ZnMnSeS [P3m1], +1.6% biaxial strain in the (0001) plane / GGA-PBE / V/N 23.4 Å^3/atom
SnSi$_3$Ge$_4$ [P$\bar{4}$m2] / GGA-PBEsol / V/N 23.0 Å^3/atom
PbMnI4 [R-3m], -0.5% biaxial strain in the (0001) plane / PBE+D3(BJ) / V/N 36.3 Å^3/atom
trirutile zinc tantalate / GGA-PBE / V/N 11.8 Å^3/atom; vs experiment: ZnTa2O6 (Pbcn): volume = 11.32 Å³/atom (diffraction)
SnZrSr$_2$O$_6$ [Pmm2], at 6 GPa / PET-MAD-S 1.6 (machine-learned potential) (remark: doubtful) / V/N 13.4 Å^3/atom
Sn$_3$HfSe$_8$ [Pmmm] / SevenNet-l3i5 (machine-learned potential) (remark: doubtful: it relaxed to a cell whose proportions differ from the given one's by over 8%) / V/N 26.9 Å^3/atom
ReMo [P3m1], at 4 GPa / PET-OMAD-S (machine-learned potential) / V/N 14.9 Å^3/atom
Zn3SSe2 [P3m1] / Stillinger-Weber (force field) / V/N 21.9 Å^3/atom
Sn$_3$GeO$_8$ [C2/m], -2.4% uniaxial strain along [010] / rigid-ion Morse (force field) / V/N 11.2 Å^3/atom
In$_3$PAs$_2$ [P3m1], +3% biaxial strain in the (0001) plane / SevenNet-l3i5 (machine-learned potential) / V/N 29.8 Å^3/atom
barium indium niobate [P4/mmm], +0.5% biaxial strain in the (001) plane / SevenNet-l3i5 (machine-learned potential) / V/N 15.1 Å^3/atom
wurtzite zinc selenide / r²SCAN / V/N 22.8 Å^3/atom; vs experiment: volume = 22.39 Å³/atom (diffraction)
Sn$_4$ZrS$_8$Se$_2$ [P3m1], +0.5% biaxial strain in the (0001) plane / PET-OMat-S+D3(BJ) (machine-learned potential) / V/N 23.2 Å^3/atom
Zn$_2$Mg$_2$S$_3$Se [Amm2], -2% biaxial strain in the (100) plane / PET-OMat-S+D3(BJ) (machine-learned potential) / V/N 21.2 Å^3/atom
Lu$_2$ZnO$_4$ [I4/mmm] / MACE-MPA-0 (machine-learned potential) / V/N 12.0 Å^3/atom
zinc blende aluminum phosphide / GFN1-xTB (tight binding) / V/N 21.5 Å^3/atom
Ru$_2$MoNb [P4/mmm] / GGA-PBEsol / V/N 14.9 Å^3/atom
lithium osmate [R$\bar{3}$c], +1.5% biaxial strain in the (0001) plane / PET-OMAD-S (machine-learned potential) / V/N 9.9 Å^3/atom
AlWZrC [P$\bar{6}$m2] / SevenNet-l3i5 (machine-learned potential) / V/N 15.1 Å^3/atom
NbLiO$_2$S [Cc], +1.5% biaxial strain in the (001) plane / GGA-PBEsol / V/N 13.4 Å^3/atom
BaMnPBi [I4/mmm], -4.5% uniaxial strain along [001] / MACE-MPA-0 (machine-learned potential) (remark: not the ground state) / V/N 26.4 Å^3/atom
Al$_2$Ga$_4$InYN$_8$ [Pm] / GGA-PBEsol / V/N 12.4 Å^3/atom
In$_5$PAs$_2$Sb$_2$ [Cm], -2.4% biaxial strain in the (010) plane / PET-OMat-S (machine-learned potential) / V/N 30.6 Å^3/atom
Sr2InNbO6 [Fm-3m] / r²SCAN / V/N 13.7 Å^3/atom; vs experiment: Sr2InNbO6 (P21/c): volume = 13.35 Å³/atom (diffraction)
Sn$_2$Ag$_3$Ni$_3$ [P4mm], at 10 GPa / PET-OMAD-S (machine-learned potential) / V/N 14.3 Å^3/atom
BaCaTi$_2$O$_6$ [I$\bar{4}$2m] / MACE-MPA-0 (machine-learned potential) / V/N 12.4 Å^3/atom
AlGa$_2$P$_3$ [I$\bar{4}$m2], -0.5% uniaxial strain along [100] / MACE-MPA-0 (machine-learned potential) / V/N 20.8 Å^3/atom
Ni$_5$Pd$_3$ [Pm], +1.2% biaxial strain in the (001) plane / GGA-PBEsol / V/N 12.4 Å^3/atom
VNbS$_5$ [Pmn2$_1$] / GGA-PBE / V/N 30.8 Å^3/atom
TiZr$_2$HfN$_4$ [Pmm2], +1% uniaxial strain along [100] / PET-OMat-S (machine-learned potential) / V/N 11.5 Å^3/atom
Ru2GeSi [P21], -1.5% uniaxial strain along [010] / PET-OMAD-S (machine-learned potential) / V/N 13.4 Å^3/atom
ZnCdSSe [Pm] / GGA-PBE / V/N 24.7 Å^3/atom